- FeCaPN in P4/nmm, zirconium replacing calcium (Zr<sub>Ca</sub>), substituted fraction x = 1/8: r2SCAN+SOC DOS within ~0.4 eV of E<sub>F</sub> 0.411 states/eV per atom
- GaNiZr<sub>4</sub>(100) slab in I422, d<sub>slab</sub> = 13.3 Å: r2SCAN DOS within ~0.2 eV of E<sub>F</sub> 1.152 states/eV per atom
- Mo<sub>2</sub>P<sub>3</sub> in P-6m2, neutral interstitial phosphorus (P<sub>i</sub>), supercell of 35 atoms: PBEsol DOS within ~0.4 eV of E<sub>F</sub> 0.355 states/eV per atom
- stannite Cu2HgSnSe4 in I-42m, Mo substituting for Cu, 1 in 8: MACE-MPA-0+D3(BJ) (machine-learned potential) substitution energy E<sub>sub</sub> 1.8 eV
- GaZn<sub>2</sub>Nb in P4/mmm: rev-vdW-DF2 DOS within ~0.4 eV of E<sub>F</sub> 0.234 states/eV per atom
- Ta2VRu5 in Pbam, Hf substituting for V, 1 in 4: PBEsol DOS within ~0.4 eV of E<sub>F</sub> 0.593 states/eV per atom
- Al<sub>2</sub>GaIn<sub>3</sub>P<sub>6</sub> in Pm, neutral aluminum vacancy (V<sub>Al</sub>) (site 2 of 2), 24 atoms per supercell, pure elements as reference: PET-OMat-S (machine-learned potential) formation energy E<sub>f</sub> 4.7 eV
- Ti4MoC5 in R-3m, W substituting for Ti (site 1 of 2), 1 in 16: PBEsol DOS within ~0.4 eV of E<sub>F</sub> 0.299 states/eV per atom
- Ni<sub>3</sub>CoSi<sub>4</sub>(010) slab in Pmc2<sub>1</sub>, d<sub>slab</sub> = 11.3 Å: BLYP (remark: doubtful: it includes the strain energy of another functional's geometry) surface energy per unit area 2.2 J/m²
- ZrSSe(010) slab in Pnma, d<sub>slab</sub> = 7.7 Å: PBEsol surface energy per unit area 0.8 J/m²
- Hf3Sc3Mn2Ru4 in I4/mmm: PBEsol volume per atom 16 Å³/atom
- Cs2SbOF5 in I4mm, K substituting for Cs, 1 in 8: B1WC calculated widest DOS gap near the Fermi level E<sub>F</sub> 4.936 eV, calculated energy of the lowest unoccupied state relative to the highest occupied state 4.936 eV
- Ru3RhAl4 in I4/mmm, (100) surface, 10.5 Å film: HISS workfunction 4.9 eV
- SnGaBaH in P3m1: r2SCAN volume per atom 24 Å³/atom
- V<sub>3</sub>NbO<sub>10</sub> in P1: LDA+U calculated band gap 1.6 eV
- Al<sub>2</sub>Y<sub>3</sub>S<sub>6</sub> in C2/m: HSE06 calculated band gap 0.0 eV
- HoOH in F-43m: MACE-MPA-0 (machine-learned potential) bulk modulus K 139 GPa
- CdAl4As4Se in R3m: HSE06 calculated band gap 2.2 eV
- In2Al4P3Sb3 in P3m1: r2SCAN0 calculated widest DOS gap near the Fermi level E<sub>F</sub> 1.309 eV, calculated energy of the lowest unoccupied state relative to the highest occupied state 1.309 eV
- Ru3Rh2CoAl6 in C2/m, Pt substituting for Ru (site 1 of 2), 1 in 6: AM05 (remark: doubtful: it includes the strain energy of another functional's geometry) substitution energy E<sub>sub</sub> -1.2 eV
- Hf<sub>2</sub>N in P-3m1: PBEsol elastic stiffness constant C<sub>33</sub> 361.6 GPa, elastic stiffness constant C<sub>44</sub> 64.42 GPa, Hill-averaged Poisson ratio 0.289, longitudinal wave speed c<sub>L</sub> in a polycrystal 4.751 km s⁻¹, aggregate shear-wave velocity V<sub>S</sub> 2.590 km s⁻¹, elastic Debye temperature θ<sub>D</sub> 347.1 K
- V2CrMn in Fm-3m, (110) surface, 8.1 Å film: vdW-DF2 (remark: doubtful: it includes the strain energy of another functional's geometry) surface energy per unit area 2.6 J/m²
- ordered MoSe<sub>1.5</sub>Te<sub>0.5</sub> in P3m1: HSE06@PBE calculated widest DOS gap near the Fermi level E<sub>F</sub> 1.179 eV, calculated energy of the lowest unoccupied state relative to the highest occupied state 1.179 eV [measured: MoSe1.5Te0.5 (alloy, P63/mmc): optical gap 1.42 eV (1 layer, photoluminescence peak)]
- HfRhNiZn in I-4m2: MACE-MPA-0 (machine-learned potential) (remark: without LO-TO splitting) ω<sub>max</sub>(Γ) 184 cm-1
- (10-10) Sn2MnY6 surface in #189, 20.9 Å thick: HISS DOS within ~0.2 eV of E<sub>F</sub> 0.416 states/eV per atom, spin polarization near E<sub>F</sub> -73.21 %, maximum site-projected spin moment 4.541 Bohr magnetons
- Zr<sub>2</sub>La<sub>2</sub>O<sub>7</sub> pyrochlore, silicon replacing oxygen (Si<sub>O</sub>) (next to 4 La), substituted fraction x = 1/28: HSE06 calculated widest DOS gap near the Fermi level E<sub>F</sub> 2.914 eV, calculated energy of the lowest unoccupied state relative to the highest occupied state 2.290 eV
- BiLuBa<sub>2</sub>O<sub>6</sub> in C2/m, germanium replacing bismuth (Ge<sub>Bi</sub>), substituted fraction x = 1/4: PBEsol net magnetic moment of the simulation cell (spin only) 1 Bohr magnetons, maximum site-projected spin moment 0.128 Bohr magnetons
- Zr6Mo3W in Amm2: PET-MAD-S 1.6 (machine-learned potential) volume per atom 20 Å³/atom
- Mg2Y6C in C2/m, (001) surface, 5.7 Å film: PBEsol mean distance to the closest neighbouring atom 2.577 Å, slab thickness d between the centres of the outermost atoms 2.808 Å, shortest interatomic contact 2.371 Å
- RhCo3Ni2 in P3m1: PBEsol volume per atom 11 Å³/atom
- Ca2Ir3ZnGa4 in P-4m2, Cd substituting for Ga (site 2 of 3), 1 in 16: PBEsol substitution energy E<sub>sub</sub> 1.4 eV
- Pd<sub>2</sub>RhV<sub>2</sub> in I4/mmm: r2SCAN+SOC (remark: doubtful: it includes the strain energy of another functional's geometry) formation enthalpy -0.3 eV/atom